Computed values

| Compound | Space group | Case | measured | Functional | Remark | Result |
|---|---|---|---|---|---|---|
| Ag2CdZn3AlGaS8 | P1, no. 1 | - | - | MACE-MPA-0 (machine-learned potential) | - | formation enthalpy -0.7 eV/atom |
| FrK2F3 | P-3m1 | -1.2% uniaxial strain along [0001] | - | LAK | - | average volume per atom 22 Å³/atom |
| Ti2CoIr2CuGa2 | P-4m2, no. 115 | - | - | vdW-DF-cx | - | electronic density of states near the Fermi level (within about 0.2 eV) 0.593 states/eV per atom; spin polarization near E_F 29.38 %; highest spin moment of any atom 1.024 μ_B |
| diantimony pentoxide | Fdd2, no. 43 | (001)-plane biaxial strain: +2% | - | r2SCAN meta-GGA | without LO-TO splitting | highest optical phonon frequency at Γ 896 cm⁻¹ |
| Ba2AuP | R3m, no. 160 | - | - | DFT (PBEsol) | - | calculated minimum vertical band gap 0.857 eV |
| Cd4Zn2Se5Te | Cm, no. 8 | - | - | HSE06 hybrid DFT | - | a 15.88 Å; unit-cell parameter b 4.284 Å; length of lattice vector c 10.24 Å; ρ 5.457 g/cm^3; avg. NN distance r_NN 2.566 Å; conventional unit cell angle β 105.4 deg |
| bct indium | - | - | plasma energy 10.9 eV (unrestricted Drude plus two-Lorentz fit) | MGGAC | - | electronic density of states near the Fermi level (within about 0.2 eV) 0.420 states/eV per atom; avg. Fermi velocity v_F 16.39 10⁵ m/s; orientationally averaged unscreened plasma frequency 10.71 eV; intraband plasma energy for polarisation parallel to the basal plane 10.61 eV; Drude plasma frequency for light polarized along c 10.89 eV; directionally averaged resistivity–mean free path product 7.213 10⁻¹⁶ Ω m² |
| Ta2VC3 | P4/nmm, no. 129 | - | - | PET-OMat-S (machine-learned potential) | - | bulk modulus 305 GPa |